{"compound": "SnSi3O8", "space_group": "Pmmm", "system": "Ag substituting for Si (site 1 of 3), 1 in 9", "method": "GGA-PBEsol", "lattice constant a [Å]": 2.858, "lattice constant b [Å]": 6.232, "lattice constant c [Å]": 6.245, "mean distance from the doped site to its 6 nearest neighbours [Å]": 2.009, "change in volume per atom [%]": 3.595}
{"compound": "Ti4TaNb2Al9", "space_group": "Pmmm", "method": "LDA", "lattice constant a [Å]": 5.553, "lattice constant b [Å]": 5.556, "lattice constant c [Å]": 8.076, "density [g/cm³]": 5.338, "mean distance to the nearest neighbour [Å]": 2.774, "mean distance from Nb to its 12 nearest neighbours [Å]": 2.803}
{"compound": "rock salt TaC", "space_group": "Fm3̄m", "system": "N at the C position (N_C), substitution level 1/16", "method": "GGA-PBE", "lattice constant a [Å]": 4.476, "mean distance from the doped site to its 6 nearest neighbours [Å]": 2.305, "change in volume per atom [%]": -0.135}
{"compound": "NbMoAl10", "space_group": "R-3", "system": "Ga substituting for Al (next to 9 Al and 3 Mo), 1 in 40", "method": "GGA-PBE", "lattice constant a [Å]": 5.006, "lattice constant c [Å]": 26.45, "mean distance from the doped site to its 12 nearest neighbours [Å]": 2.833, "change in volume per atom [%]": 0.082}
{"compound": "ThNi₂Ge₂", "space_group": "I4/mmm", "system": "Ga at the Ge position (Ga_Ge), at a (001) biaxial strain of +0.75% (ordered structure's axes), site fraction 1/10", "method": "GGA-PBEsol", "lattice constant a [Å]": 4.165, "lattice constant c [Å]": 9.520, "mean distance from the doped site to its 5 nearest neighbours [Å]": 2.413, "change in volume per atom [%]": -0.027}
{"compound": "Ti2NiSn", "space_group": "Ama2", "method": "GGA-PBE", "lattice constant a [Å]": 4.551, "lattice constant b [Å]": 9.950, "lattice constant c [Å]": 5.871, "density [g/cm³]": 6.825, "mean distance to the nearest neighbour [Å]": 2.605, "shortest distance between two atoms [Å]": 2.519}
{"compound": "rhombohedral perovskite BiAlO₃", "system": "Pb at the Bi position (Pb_Bi), substitution level 1/8", "method": "GGA-PBEsol", "lattice constant a [Å]": 5.363, "lattice constant c [Å]": 13.21, "mean distance from the doped site to its 6 nearest neighbours [Å]": 2.434, "change in volume per atom [%]": -0.271}
{"compound": "NaIO₂F₂", "space_group": "Cmcm", "experimental value": "a = 6.929, b = 7.274, c = 7.35 Å (293 K, diffraction, on the paper's own axes)", "method": "r²SCAN", "lattice constant a [Å]": 6.941, "lattice constant b [Å]": 7.249, "lattice constant c [Å]": 7.302}
{"compound": "NaNCO", "space_group": "R3m", "system": "Mg at the Na position (Mg_Na), 25% Mg substitution", "method": "r²SCAN", "lattice constant a [Å]": 3.519, "lattice constant c [Å]": 14.34, "mean distance from the doped site to its 6 nearest neighbours [Å]": 2.165, "change in volume per atom [%]": -7.090}
{"compound": "B1 LiF", "system": "Ag at the Li position (Ag_Li), substitution level 1/16", "method": "GGA-PBEsol", "lattice constant a [Å]": 4.109, "mean distance from the doped site to its 6 nearest neighbours [Å]": 2.280, "change in volume per atom [%]": 8.271}
{"compound": "Si₂SnGeO₈", "space_group": "Cmm2", "method": "r²SCAN", "lattice constant a [Å]": 6.123, "lattice constant b [Å]": 6.266, "lattice constant c [Å]": 5.755}
{"compound": "HfTa₂C₃", "space_group": "Immm", "system": "B at the C position (B_C) (site 2 of 2), 16.7% B substitution", "method": "r²SCAN", "lattice constant a [Å]": 3.209, "lattice constant b [Å]": 4.538, "lattice constant c [Å]": 9.625, "mean distance from the doped site to its 6 nearest neighbours [Å]": 2.284, "change in volume per atom [%]": 1.496}
{"compound": "MoReSe4", "space_group": "C2/m", "method": "PBE+D3(BJ)", "lattice constant a [Å]": 26.11, "lattice constant b [Å]": 3.230, "lattice constant c [Å]": 5.670, "density [g/cm³]": 8.500, "mean distance to the nearest neighbour [Å]": 2.514, "β of the conventional cell [°]": 102.2}
{"compound": "spinel CdCr₂S₄", "system": "Co at the Cr position (Co_Cr), 25% Co substitution", "method": "GGA-PBEsol", "lattice constant a [Å]": 10.05, "mean distance from the doped site to its 6 nearest neighbours [Å]": 2.280, "change in volume per atom [%]": -3.106}
{"compound": "CaAl2Si2-type BaCd2As2", "space_group": "P-3m1", "system": "Al substituting for Cd, 16.7% Al", "method": "GGA-PBE", "lattice constant a [Å]": 4.617, "lattice constant c [Å]": 7.629, "mean distance from the doped site to its 4 nearest neighbours [Å]": 2.600, "change in volume per atom [%]": -0.438}
{"compound": "L10 CuNi", "system": "Al at the Ni position (Al_Ni), substitution level 1/16", "method": "GGA-PBEsol", "lattice constant a [Å]": 2.476, "lattice constant c [Å]": 3.545, "mean distance from the doped site to its 12 nearest neighbours [Å]": 2.505, "change in volume per atom [%]": 0.811}
{"compound": "In₃GaSb₄", "space_group": "Amm2", "method": "GGA-PBEsol", "lattice constant a [Å]": 4.535, "lattice constant b [Å]": 9.103, "lattice constant c [Å]": 12.84, "density [g/cm³]": 5.647, "mean distance to the nearest neighbour [Å]": 2.740, "mean distance from Sb to its 4 nearest neighbours [Å]": 2.783}
{"compound": "In₂Ga₄AlSb₇", "space_group": "R3m", "method": "GGA-PBE", "lattice constant a [Å]": 4.483, "lattice constant c [Å]": 76.93}
{"compound": "vacancy-ordered double perovskite Cs₂PtBr₆", "system": "vanadium at the Pt position, substitution level 1/4", "method": "r²SCAN", "lattice constant a [Å]": 10.79, "mean distance from the doped site to its 6 nearest neighbours [Å]": 2.495, "change in volume per atom [%]": -0.366}
{"compound": "ilmenite MgSnO₃", "experimental value": "a = 5.234 Å (rhombohedral)", "method": "GGA-PBE", "lattice constant a [Å]": 5.329, "lattice constant c [Å]": 14.29, "density [g/cm³]": 5.417, "mean distance to the nearest neighbour [Å]": 2.063, "mean distance from Sn to its 6 nearest neighbours [Å]": 2.108}
{"compound": "NbZrN₂", "space_group": "P6̄m2", "system": "S at the N position (S_N), substitution level 1/18", "method": "GGA-PBEsol", "lattice constant a [Å]": 3.065, "lattice constant c [Å]": 5.572, "mean distance from the doped site to its 6 nearest neighbours [Å]": 2.378, "change in volume per atom [%]": 2.604}
{"compound": "WMo", "space_group": "Cmmm", "method": "GGA-PBE", "lattice constant a [Å]": 3.174, "lattice constant b [Å]": 4.497, "lattice constant c [Å]": 13.42, "density [g/cm³]": 14.55, "mean distance to the nearest neighbour [Å]": 2.739, "shortest distance between two atoms [Å]": 2.732}
{"compound": "Mo₄S₃Se₅", "space_group": "P3m1", "system": "Sb at the S position (Sb_S) (site 3 of 3), substitution level 1/9", "method": "PBE+D3(BJ)", "lattice constant a [Å]": 3.245, "lattice constant c [Å]": 24.86, "mean distance from the doped site to its 3 nearest neighbours [Å]": 2.731, "change in volume per atom [%]": 0.742}
{"compound": "SnSi₂CGe₂", "space_group": "P1", "system": "N at the C position (N_C) (3-fold site), substitution level 1/6", "method": "r²SCAN", "lattice constant a [Å]": 3.694, "lattice constant b [Å]": 7.705, "lattice constant c [Å]": 8.502, "mean distance from the doped site to its 3 nearest neighbours [Å]": 1.893, "change in volume per atom [%]": 0.008}
{"compound": "LaCu₂Ge₂", "space_group": "I4/mmm", "experimental value": "a = 4.265, c = 10.17 Å (CeAl2Ga2 type)", "method": "GGA-PBE", "lattice constant a [Å]": 4.236, "lattice constant c [Å]": 10.25, "density [g/cm³]": 7.427, "mean distance to the nearest neighbour [Å]": 2.633, "shortest distance between two atoms [Å]": 2.477}
{"compound": "LiCo₂O₄", "space_group": "Imma", "system": "Cu at the Li position (Cu_Li), substitution level 1/4", "method": "GGA-PBEsol", "lattice constant a [Å]": 5.579, "lattice constant b [Å]": 5.633, "lattice constant c [Å]": 8.062, "mean distance from the doped site to its 6 nearest neighbours [Å]": 1.979, "change in volume per atom [%]": 0.864}
{"compound": "SiGe", "space_group": "P3m1", "method": "GGA-PBEsol", "lattice constant a [Å]": 3.933, "lattice constant c [Å]": 19.21}
{"compound": "Li2BiNbO6", "space_group": "R-3", "system": "Zr substituting for Nb, 1 in 4", "method": "GGA-PBE", "lattice constant a [Å]": 5.292, "lattice constant c [Å]": 14.54, "mean distance from the doped site to its 6 nearest neighbours [Å]": 2.089, "change in volume per atom [%]": 1.376}
{"compound": "GdY₅", "space_group": "Amm2", "method": "GGA-PBEsol", "lattice constant a [Å]": 5.609, "lattice constant b [Å]": 3.585, "lattice constant c [Å]": 18.64, "density [g/cm³]": 5.333, "mean distance to the nearest neighbour [Å]": 3.483, "shortest distance between two atoms [Å]": 3.481}
{"compound": "InGa3TeSe3", "space_group": "P3m1", "system": "Bi substituting for Se (site 2 of 3), 8.33% Bi", "method": "PBE+D3(BJ)", "lattice constant a [Å]": 3.901, "lattice constant c [Å]": 16.61, "mean distance from the doped site to its 3 nearest neighbours [Å]": 2.693, "change in volume per atom [%]": 1.352}
{"compound": "B1 HfN", "system": "Nb at the Hf position (Nb_Hf), substitution level 1/27", "method": "GGA-PBE", "lattice constant a [Å]": 4.544, "mean distance from the doped site to its 6 nearest neighbours [Å]": 2.307, "change in volume per atom [%]": -0.236}
{"compound": "AgInS2", "space_group": "P3m1", "system": "Si substituting for In, 1 in 9", "method": "GGA-PBEsol", "lattice constant a [Å]": 4.074, "lattice constant c [Å]": 6.622, "mean distance from the doped site to its 4 nearest neighbours [Å]": 2.196, "change in volume per atom [%]": -1.326}